Q: What does PET-OMat-S+D3(BJ) (machine-learned potential) give for a neutral Li-on-Y antisite defect in ScYLi2Se4 in P2/m, #10 (32-atom supercell, referenced to the pure elements)?
A: The defect formation energy is 4.27 eV.

Task: estimate the r2SCAN result for Bi substituting for Se (site 1 of 3) in ordered Cd0.75Hg0.25Se in Pmn21, #31 (1 of 16 replaced).
Answer: lattice constant a 8.647 Å, lattice constant b 7.609 Å, lattice constant c 7.173 Å, mean distance from the doped site to its 4 nearest neighbours 2.832 Å and change in volume per atom 1.566 %

Q: What does PBEsol give for Ru2ZrSi2 in I4/mmm, #139?
A: The energy of formation is -0.81 eV per atom.

Task: estimate the r2SCAN result for a neutral B vacancy in Ba2SrPt7B2 in C2/m (36-atom cell, from the pure elements).
Answer: defect formation energy 1.25 eV

Q: What does r2SCAN give for Zn substituting for Al in Mg4AlSn in P4/mmm (1 in 4)?
A: The substitution energy is -0.16 eV.

Task: estimate the r2SCAN result for Ta3B4 in Immm, #71.
Answer: lattice constant a 3.133 Å, lattice constant b 3.288 Å, lattice constant c 14.01 Å, density 13.49 g/cm³, mean distance to the nearest neighbour 2.063 Å and mean distance from Ta to its 7 nearest neighbours 2.414 Å
Experiment gives Ta3B4 (Immm) a = 3.133 Å (on the paper's own axes) and a density of 13.6 g/cm³ (δ, orthorhombic, theoretical density).

Task: estimate the r2SCAN+SOC result for a neutral Pt vacancy (site 3 of 3) in La2Pt4Ga3Si in C222 (30-atom cell).
Answer: density of states within about 0.4 eV of the Fermi level 0.514 states/eV per atom

Task: estimate the HLE17 result for a (110)-oriented surface of AgNiMg2 in Fm-3m, #225 (thickness t = 8.9 Å).
Answer: density of states within about 0.2 eV of the Fermi level 0.404 states/eV per atom

Task: estimate the SevenNet-l3i5 (machine-learned potential) result for GaAgMg2SeS3 in Cm, #8.
Answer: volume 23.5 Å³ per atom

Q: What does PBEsol give for a (110)-oriented surface of Mo3Nb2Ta in P4/mmm, #123 (thickness t = 6.8 Å)?
A: The work function is 4.71 eV.

Q: What does HSE06 give for a neutral Mn vacancy (next to 7 Co and 1 Ni) in NiCo5Mn6 in Immm, #71 (24-atom supercell, referenced to the pure elements) (remark: doubtful: it includes the strain energy of another functional's geometry)?
A: The defect formation energy is -1.03 eV.

Task: estimate the PBEsol result for a (110)-oriented surface of GaFe5V4 in P4/mmm, #123 (thickness t = 6.0 Å).
Answer: mean distance to the nearest neighbour 2.353 Å, distance between the film's outermost nuclei 4.684 Å and shortest distance between two atoms 2.276 Å